Simulation summary

With PET-MAD-S 1.6+D3(BJ) (machine-learned potential), we obtain for F3HLi4 [Pm-3m] a ΔE_f of -2.6 eV/atom.
With r2SCAN, we obtain for CoLaRh [Imma] (remark: not the ground state) a ΔE_f of -0.4 eV/atom.
With r2SCAN-L, we obtain for Ga4N2PSb [R3m] (remark: doubtful: it includes the strain energy of another functional's geometry) a ΔE_f of -0.2 eV/atom.
With r2SCAN, we obtain for K2NaAgO2 [P-4m2] a D_calc of 3.983 g/cm³, an average nearest-neighbor distance ⟨d_NN⟩ of 2.513 Å, an average distance d_avg from Na to the 4 nearest atoms of 2.423 Å and an average distance d_avg from Ag to the 4 nearest atoms of 2.423 Å.
With WC, we obtain for InS [Pnnm] (-1% biaxial strain in the (100) plane) a calculated direct band gap of 1.726 eV. When unstrained InS (Pnnm) is measured, the smallest direct gap is 2.45 eV (single crystal, 290 K, electroreflectance).
Calculations on AlAs2In3Sb2 [P3m1] (at 6 GPa) with GAM yield a lowest optical phonon frequency at Γ (imaginary shown as negative) of 20.36 1/cm.
With PBEsol, we obtain for Ta3RuCd2 [P4/mmm] a compression modulus of 164 GPa.
With LDA, we obtain for PtAgCu [I4mm] (on the lattice of AuAgCu) a density of states within about 0.2 eV of the Fermi energy of 0.410 states/eV per atom and an average v_F of 7.528 10⁵ m/s.
Calculations on N5Nb2VZr2 [P3m1] with WC yield a density of states within about 0.2 eV of the Fermi energy of 0.370 states/eV per atom.
Calculations on C2HfTa [R-3m] with LDA yield a density of states within about 0.2 eV of the Fermi energy of 0.274 states/eV per atom and an average v_F of 7.471 10⁵ m/s.
With HISS, we obtain for CaIr2Zr2 [I4/mmm] a mean atomic volume of 22 Å3/atom.
Calculations on chalcopyrite silver gallium disulfide [I-42d] with PBEsol yield a calculated direct band gap of 0.928 eV. As measured, it has a band gap of 2.56 eV.
With SevenNet-0+D3(BJ) (machine-learned potential), we obtain for BiIn2S2Sb [Cm] (ε_[010] = -3%, uniaxial) a strain-induced change in total energy of 1.528 meV per atom and a stress along the uniaxial loading direction (positive for tension) of -0.645 GPa.
Calculations on AgAl3Ge2Y3 [P-62m] with optB88-vdW yield a mean atomic volume of 21 Å3/atom.
Calculations on S3SiZn [R-3] with HSE06+D3 yield a unit cell dimension a of 5.931 Å, a lattice parameter c of 17.52 Å, a D_calc of 3.540 g/cm³ and an average nearest-neighbor distance ⟨d_NN⟩ of 2.270 Å.
With PET-OMat-S (machine-learned potential), we obtain for AsLa2Sb [P4/mmm] a ΔE_f of -1.4 eV/atom.
Calculations on Co3Sc2Zr [P4/mmm] with r2SCAN yield a magnetic moment per atom of 0.2 μB per atom.
With HSE06+D3(BJ), we obtain for Ta2CTe2 [R-3m] (on the lattice of Ta2CSe2) (remark: without LO-TO splitting) a top zone-centre optical mode of 669 1/cm.
With r2SCAN, we obtain for potassium metatantalate [Pm-3m] an average electronic part of the relative permittivity of 4.909, a direction-averaged n(0) of 2.216 and a signed birefringence (n_ε − n_ω) of 0.000. Experiment gives it an electronic permittivity of 4.592 and a refractive index of 2.24 (cubic perovskite, at 633 nm, 298 K).
Calculations on HfN4Ti2Zr [Pmm2] with r2SCAN yield a mean atomic volume of 11 Å3/atom.
With PBEsol, we obtain for CsPbSe3 [P-1] a compression modulus of 14 GPa.
With evGW0@PBEsol, we obtain for Cd2MgTe4Zn [Cm] ((010) plane strained biaxially by +3%) a calculated band gap E_g of 1.6 eV.
With r2SCAN+D3(BJ), we obtain for S3SeSnTi [Pm] (at 2 GPa) a lowest optical phonon frequency at Γ (imaginary shown as negative) of -52.27 1/cm.
Calculations on AsCl5Fr2 [I4mm] with Hartree-Fock yield a calculated direct band gap of 10.32 eV.
With PBEsol, we obtain for AgAs3Au4Ba2 [P-4m2] a density of states within about 0.2 eV of the Fermi energy of 0.302 states/eV per atom.
With rVV10, we obtain for Cu2O3Si [Cmc2_1] ((100) plane strained biaxially by -1.6%) a mean atomic volume of 13 Å3/atom.
With MACE-MPA-0 (machine-learned potential), we obtain for hexagonal zinc telluride [P6_3mc] (ε_[0001] = +4.5%, uniaxial) a strain-induced change in total energy of 13.34 meV per atom and a stress along the uniaxial loading direction (positive for tension) of 3.099 GPa.
With HSE06, we obtain for HfInTe2 [R-3m] (cell parameters taken from HfInSe2) a density of states within about 0.2 eV of the Fermi energy of 0.376 states/eV per atom and an average v_F of 7.886 10⁵ m/s.
With LAK, we obtain for AuHfPt2 [P4/mmm] (remark: doubtful: it includes the strain energy of another functional's geometry) a ΔE_f of -0.7 eV/atom.
With r2SCAN+D3(BJ), we obtain for F8TiZr3 [R3m] (remark: doubtful) an electron band mass of 3.62 mₑ.
Calculations on Au3TaZn2 [P4/mmm] with r2SCAN yield a calculated band gap E_g of 0.0 eV.
With PBEsol, we obtain for AgSbF6 [R-3] a D_calc of 4.036 g/cm³, an average nearest-neighbor distance ⟨d_NN⟩ of 1.977 Å, a shortest center-to-vertex distance in the F coordination polyhedron of 1.914 Å and a longest F bond length in the first coordination shell of 1.914 Å. When AgSbF6 (KSbF6 type, cubic, Ia-3) is measured, the density is 4.75 g/cm³ (pycnometry).